DFT results

compound & space group & case & experimental value & theory & remark & result \\
\hline
rhombohedral BiCsF4 & R-3m & at a pressure of 1.5 GPa & - & LDA & - & directional harmonic mean hole mass ⟨1/m_h*⟩⁻¹ 1.633 mₑ \\
SbGaN2 & P3m1 & - & - & GGA-PBE & doubtful: the gap is so narrow that the bands may be crossed or inverted & calculated minimum direct band gap 0.689 eV \\
tetragonal Al2CuPt & P4mm & - & - & GGA-PBE & - & atomic volume 14.6 Å³ per atom \\
matlockite-type BaFI & P4/nmm & -2.25% strain along the [110] axis, no transverse cell relaxation & - & r²SCAN & - & calculated VBM–CBM gap 4.43 eV \\
antiperovskite CCo3Mg & Pm-3m & - & - & SCAN & doubtful: it includes the strain energy of another functional's geometry & ΔH_f 0.03 eV per atom \\
orthorhombic BCoNi & Ima2 & -1% (001) biaxial strain & - & MACE-MPA-0 (machine-learned potential) & - & ΔE vs. the undeformed cell 2.153 meV per atom; mean in-plane stress (negative in compression) -3.990 GPa \\
tetragonal NbP (niobium phosphide) & I4_1md & at a pressure of 7.5 GPa & NbP (I41md) at ambient pressure: a = 3.332 Å; NbP (tetragonal, I41md) at ambient pressure: density 6.5 g/cm³ (298 K) & GGA-PBEsol & - & a-axis lattice constant 3.289 Å; unit-cell edge length c 11.09 Å; density 6.855 g/cm³; ⟨d_NN⟩ 2.489 Å; shortest Nb–X distance (X in the first shell) 2.489 Å; maximum first-shell Nb–neighbour separation r_max 2.496 Å \\
tetragonal Cu2NiRu & P4/mmm & - & - & GGA-PBEsol & doubtful & Fermi velocity averaged over the Fermi surface 2.114 10⁵ m/s \\
CuTe2I & P21/c & - & - & r2SCAN+D3(BJ) & doubtful & directional harmonic mean hole mass ⟨1/m_h*⟩⁻¹ 0.822 mₑ \\
Si2N2O & Cmc21 & - & volume 11.81 Å³/atom (diffraction) & GGA-PBE & - & atomic volume 12.3 Å³ per atom \\
hexagonal GaRu6Sn & P-6m2 & - & - & revPBE & - & electronic DOS in a window of about ±0.2 eV centered on the Fermi energy 1.333 states/eV per atom; spin polarization ratio near the Fermi energy 2.94 %; maximum spin magnetic moment on a single atom 0.350 μB \\
hexagonal MoN2Zr & P-6m2 & - & - & GGA-PBE & doubtful & Fermi velocity averaged over the Fermi surface 2.637 10⁵ m/s \\
4H-SiC & P63mc & - & SiC (R3m): volume 10.35 Å³/atom (diffraction) & RPBE & - & atomic volume 10.6 Å³ per atom \\
orthorhombic ordered Hf0.25Zr0.75Se2 & Cmmm & - & - & GGA-PBEsol & doubtful & electronic DOS in a window of about ±0.4 eV centered on the Fermi energy 0.427 states/eV per atom \\
trigonal B2Na2O7V2 & P-31c & - & - & PBE+U & - & a-axis lattice constant 5.067 Å; unit-cell edge length c 15.79 Å \\
trigonal CaI6LaNa & P312 & - & - & AM05 & - & atomic volume 41.2 Å³ per atom \\
tetragonal ordered NiGa0.5Al0.5 & P4/mmm & - & - & LDA & - & atomic volume 11.4 Å³ per atom \\
hexagonal TiO2 (titanium dioxide) & P6_222 & +2% (10-10) biaxial strain & unstrained TiO2 (P42/mnm): volume 10.39 Å³/atom (300 K, diffraction) & GGA-PBE & - & atomic volume 20.4 Å³ per atom \\
tetragonal ordered Sc0.5Al0.5N & P4/mmm & +4.5% shear, axes [100] and [001] & - & LDA & - & m_e* 0.20 mₑ \\
gamma titanium aluminide & - & +2.4% (100) biaxial strain & - & MACE-MPA-0 (machine-learned potential) & without LO-TO splitting & highest optical phonon frequency at Γ 241 cm^-1 \\
ScInN2 & P4/mmm & - & - & GGA-PBEsol & - & ΔH_f -0.90 eV per atom \\
rhombohedral BiBrZn2 & R-3m & at a pressure of 2 GPa & - & GGA-PBE & - & a-axis lattice constant 4.055 Å; unit-cell edge length c 20.58 Å; density 7.135 g/cm³; ⟨d_NN⟩ 2.871 Å; ⟨d_NN⟩ (Zn site, 6-fold coordination) 2.903 Å \\
WTe2 (tungsten ditelluride) & - & free-standing 2D crystal, strained +0.8% along both in-plane axes & - & GGA-PBE & without LO-TO splitting & highest optical phonon frequency at Γ 239 cm^-1 \\
α-tin monoxide & - & -1.5% (001) biaxial strain & unstrained SnO (P4/nmm): volume 18.13 Å³/atom (296 K, diffraction) & rev-vdW-DF2 & - & atomic volume 17.6 Å³ per atom \\